alpha-Ti, +1% biaxial strain in the (10-10) plane by r²SCAN -> cell volume per atom 17.5 A^3/atom [measured: unstrained Ti (P63/mmc): volume = 17.66 Å³/atom (diffraction)]
SnZr₂ (Cmmm) by SevenNet-0 (machine-learned potential) -> cell volume per atom 22.6 A^3/atom
Cs₂InS₄Sc (P3̄m1) by LAK -> cell volume per atom 27.2 A^3/atom
Hf3Sb (Pm-3m) by rev-vdW-DF2 -> cell volume per atom 21.1 A^3/atom
Al₃AsGa₂P₄ (Imm2), -2.4% biaxial strain in the (010) plane by GFN1-xTB (tight binding) -> cell volume per atom 21.2 A^3/atom
BaAl2C2 (P-3m1) by PBEsol -> cell volume per atom 15.1 A^3/atom
Cd₂Se₃Zn (Cm) by PBEsol -> cell volume per atom 26.1 A^3/atom
CuNiPdSi (I4̄m2) by TPSS -> cell volume per atom 12.1 A^3/atom
Cu₂FeGa₄ (I4/mmm), -3% biaxial strain in the (100) plane by HSE06 -> cell volume per atom 13.5 A^3/atom
CaGe₂NiRu (I4̄m2) by PBEsol -> cell volume per atom 16.8 A^3/atom
beta-O₃Te, +1.2% biaxial strain in the (0001) plane by PBEsol -> cell volume per atom 12.0 A^3/atom [measured: unstrained O3Te (R-3c): volume = 11.27 Å³/atom (diffraction)]
Mg₃S₂Se (Immm) by r²SCAN -> cell volume per atom 18.6 A^3/atom
Br₆In₂Ra (R3) by rev-vdW-DF2 -> cell volume per atom 39.3 A^3/atom
Sn2PbSi (P-6m2) by PBEsol+D3(BJ) -> cell volume per atom 30.8 A^3/atom
Fe₆GeSn (P4/mmm) by PBEsol -> cell volume per atom 12.3 A^3/atom
AsMg₂PSr (P3̄m1), 2 + 2 superlattice by PBEsol+D3 -> cell volume per atom 23.4 A^3/atom
Ag₉Au (P4/mmm) by EAM (force field) -> cell volume per atom 17.0 A^3/atom
AlB₃N₄ (Cm), +1.6% uniaxial strain along [100] by rev-vdW-DF2 -> cell volume per atom 8.7 A^3/atom
CrB-type BNb, -0.8% biaxial strain in the (001) plane by r²SCAN -> cell volume per atom 11.3 A^3/atom [measured: unstrained BNb (Cmcm): volume = 11.39 Å³/atom (diffraction)]
Al₂As₂GaP (P3m1) by LDA -> cell volume per atom 21.6 A^3/atom
Ag₃BiS₄ (I4̄2m) by PET-OMAD-S (machine-learned potential) -> cell volume per atom 24.0 A^3/atom
As₇P₅Ru₃ (P1) by PBEsol -> cell volume per atom 17.3 A^3/atom
GeSi (P3m1), +3% biaxial strain in the (0001) plane by PET-MAD-S 1.6 (machine-learned potential) -> cell volume per atom 22.4 A^3/atom
Cu₂GaInO₄ (C2/m) by PET-OMAD-S (machine-learned potential) -> cell volume per atom 12.3 A^3/atom
TaTe4 (P4/mcc) by r2SCAN+D3(BJ)-ATM -> cell volume per atom 29.6 A^3/atom [measured: TaTe4 (P4cc): volume = 28.89 Å³/atom (diffraction)]
Pb₅SSe₂Te₂ (I4mm) by vdW-DF-C09 -> cell volume per atom 30.7 A^3/atom
F₃K₂Li (C2/c) by PBEsol+D3(BJ) -> cell volume per atom 15.0 A^3/atom
Cs2MgZnAg2Se4 (C222) by PET-OMAD-S+D3(BJ) (machine-learned potential) -> cell volume per atom 26.3 A^3/atom
Co₄FeGe₃ (P4/mmm) by PBEsol -> cell volume per atom 11.7 A^3/atom
Pt3Sb (P63/mmc) by PBEsol -> cell volume per atom 16.5 A^3/atom
Al3NPAs (Imm2), -1% biaxial strain in the (001) plane by PBEsol -> cell volume per atom 16.9 A^3/atom
S₃TeW₂ (P3m1), -2% uniaxial strain along [11-20] by rVV10 -> cell volume per atom 20.1 A^3/atom